Crystal & Space group & Case & Theory & Remark & Result & lab value \\
\hline
ordered Si0.5Ge0.5S2 & C2 & - & r2SCAN & - & energy relative to the ordered I-4 structure 3.298 meV per atom & - \\
TiCo5 & Cm & +0.75% biaxial strain in the (010) plane & PBEsol & - & largest Ti–ligand distance in the first coordination shell 2.580 Å; lattice strain perpendicular to the (010) planes -0.809 % & - \\
Hg2Be2SeTe3 & P3m1 & (10-10)-plane biaxial strain: +1.6% & r2SCAN-L & - & V/N 28.1 A^3/atom & - \\
Ge2H6O2Te & Cmcm & - & HSE06+D3 & doubtful & m_h* (harmonic average over directions) 2.635 m0 & - \\
C13H11Br2N2Sb & Cm & +1.6% biaxial strain in the (001) plane & r2SCAN & - & largest Br–ligand distance in the first coordination shell 2.997 Å & - \\
C6H2F4O2 & P2_1/c & - & rVV10 & doubtful & m_h* (harmonic average over directions) 8.133 m0 & - \\
Au3Cu & Pmmn & (001)-plane biaxial strain: +1.6% & SevenNet-l3i5 (machine-learned potential) & - & V/N 16.9 A^3/atom & unstrained Au3Cu (Pm-3m): volume 15.76 Å³/atom (diffraction) \\
InGa5Al2P2As6 & Fmm2 & - & r2SCAN & - & V/N 22.8 A^3/atom & - \\
AmS2 & P2_1/m & - & PBEsol & not the ground state & ⟨d⟩ from the Am site to its 9 NNs 2.842 Å & - \\
In2SnI4 & C2/m & - & WC & - & V/N 42.6 A^3/atom & - \\
Mg4IrPdIn2 & P-6m2 & - & MACE-MPA-0 (machine-learned potential) & - & E_form -0.37 eV/atom & - \\
Ga3Al2AsNP3 & C222_1 & +1.5% biaxial strain parallel to (001), zero out-of-plane strain & PBEsol & - & E_strain 5.195 meV per atom; mean in-plane normal stress in the tension-positive convention 2.986 GPa & - \\
Ag2TlInS4 & I-4 & - & PBEsol & - & V/N 24.4 A^3/atom & - \\
Ge5S7 & C2/m & - & r2SCAN & - & E_form -0.23 eV/atom & - \\
C4H8N2O4 & C2/m & - & GLLB-SC & - & calculated VBM–CBM gap 5.14 eV & - \\
Mn2RuAuSb2 & P-4m2 & +3% [110] uniaxial strain & r2SCAN & - & V/N 20.4 A^3/atom & - \\
KNaSr2Cl6 & R3 & - & PET-OMAD-S (machine-learned potential) & - & softest optical mode frequency at q = 0 (negative if unstable) 63.19 cm⁻¹ & - \\
Sc5Pt4Sn & P4/mmm & uniaxial strain ∥ [100]: +2.4%, transverse dimensions constant & vdW-DF-cx & - & electronic density of states near the Fermi level (within about 0.2 eV) 0.649 states/eV per atom & - \\
Hf4Ru3Zn & P4/mmm & under an applied pressure of 4 GPa & r2SCAN & - & calculated VBM–CBM gap 0.00 eV & - \\
Ti3Ni3PtBi4 & Cm & - & BEEF-vdW & doubtful: the gap is so narrow that the bands may be inverted & CBM effective mass 0.59 m0 & - \\
ZrV5 & Cmmm & - & MACE-MPA-0 (machine-learned potential) & - & softest optical mode frequency at q = 0 (negative if unstable) 88.54 cm⁻¹ & - \\
NaTbTe2 & R-3m & - & MACE-MPA-0 (machine-learned potential) & - & incompressibility 27 GPa & - \\
Zn4Ga2N & I4_1/amd & in the Mg4Ga2N lattice & r2SCAN & - & electronic density of states near the Fermi level (within about 0.4 eV) 0.242 states/eV per atom & - \\
Ti2Se & P63/mmc & - & r2SCAN+SOC & - & electronic density of states near the Fermi level (within about 0.2 eV) 0.660 states/eV per atom & - \\
scheelite LiLuF4 & - & relaxed from C2/c & PBEsol & - & mass density 6.219 g/cm³; average distance from each atom to its closest neighbor 1.941 Å; lattice constant a 5.123 Å; lattice parameter c 10.50 Å; shortest Lu–X distance (X any atom) 2.205 Å & density 6.15 g/cm³, a = 5.123, c = 10.52 Å (single crystal) \\
HgCd5S4Te2 & P3m1 & - & PBEsol & - & incompressibility 52 GPa & - \\
LaCuO3 & R-3c & -1% biaxial strain in the (0001) plane & r2SCAN & - & electronic density of states near the Fermi level (within about 0.2 eV) 0.242 states/eV per atom; E_strain 2.210 meV per atom; mean in-plane normal stress in the tension-positive convention -2.881 GPa & - \\
WC-type TaN & - & +4.5% [1-100]/[11-20] shear strain & PBEsol & - & electronic density of states near the Fermi level (within about 0.2 eV) 0.032 states/eV per atom; E_strain 15.72 meV per atom; shearing stress (τ) 10.67 GPa & - \\
YScAu2Pb2 & P3m1 & - & r2SCAN & - & E_form -0.66 eV/atom & - \\
ordered Mg0.5Cd0.5S & P3m1 & in the MgZnS2 lattice & HSEsol & - & calculated direct band gap 3.332 eV; m_h* (harmonic average over directions) 0.550 m0 & - \\
KNiRhCl6 & P-31c & - & HSE06 & - & largest on-site spin moment 1.641 μB & - \\
Ti2Si2MoC5 & P3m1 & P3m1 order with 12% unlike pairs & HSE06 & - & electronic density of states near the Fermi level (within about 0.4 eV) 0.201 states/eV per atom & - \\